First-principles data

formula & space group & theory & formation energy from the elements [eV atom⁻¹] & expt. \\
\hline
CrB-type ScSi & - & BLYP & -0.70 & - \\
antifluorite Rb₂S & - & RPBE & -0.96 & formation enthalpy = -88 kcal/mol \\
alpha-MoSi2 & I4/mmm & r2SCAN+D4 & -0.52 & formation enthalpy = -131 kJ/mol (298 K, thermochemical tables) \\
Ba3P3O10Cl & Pca21 & DFT-r2SCAN & -2.90 & - \\
EuZn₂P₂ & P3̄m1, No. 164 & RPBE & -0.72 & - \\
Ba2ZnV2O8 & P21/c & rev-vdW-DF2 & -2.76 & - \\
Li₂ZnSnSe₄ & Pc, No. 7 & RPBE & -0.79 & - \\
B2 ZrRu & Pm-3m & BLYP & -0.71 & formation enthalpy = -137 kJ/mol, or -0.712 eV/atom (calorimetry) \\
monoclinic HfO2 & P21/c & BEEF-vdW & -3.50 & formation enthalpy = -1145 kJ/mol, or -3.955 eV/atom (298 K, Barin thermochemical tables) \\
NaCl-type SnTe & - & RPBE & -0.26 & formation enthalpy = -60.6 kJ/mol (give or take 0.043, at 298 K, by mass spectrometry of the vapour) \\
Ti₅Ge₃ & P6₃/mcm, No. 193 & revTPSS & -0.82 & formation enthalpy = -558 kJ/mol (give or take 0.052, by the third law with an estimated entropy, at 298 K, by Knudsen effusion mass spectrometry) \\
Ag2MoI4O14 & C2/c & B3LYP & -0.52 & - \\